Simulation summary

GeH8 in I-4m2, at 1 GPa
functional: HSE06+D3
theoretical Eg: 7.8 eV

Si2PN3 in P21, on the lattice of Ge2PN3
functional: GW (G0W0 from HSE06)
theoretical Eg: 2.9 eV

U2RuGa8 in P4/mmm, +2.4% uniaxial strain along [001]
functional: HSE
remark: not the ground state
theoretical Eg: 0.0 eV

BaCdH4F8 in F222
functional: HSE
theoretical Eg: 7.9 eV

Bi4S3 in R-3m
functional: rev-vdW-DF2
theoretical Eg: 0.0 eV

CdSc2SnO6 in R3, -0.5% uniaxial strain along [0001]
functional: HSE
theoretical Eg: 4.3 eV

wurtz-stannite AgCd2GaS4, -1.2% uniaxial strain along [001]
functional: TASK
theoretical Eg: 2.5 eV
experimental value: unstrained AgCd2GaS4 (Pmn21): band gap 2.15 eV (300 K)

alpha-oxygen (O), at 4.5 GPa
functional: HSE06+D3
theoretical Eg: 3.4 eV

CoCuAl in I4mm
functional: LAK
theoretical Eg: 0.0 eV

NiAuZn10 in Imm2
functional: vdW-DF3-opt1
theoretical Eg: 0.0 eV

C3H7PO2 in P-1, at 3 GPa
functional: DD-PBE0
theoretical Eg: 6.8 eV

RbMgAuTe2 in I-4m2
functional: r²SCAN
theoretical Eg: 1.2 eV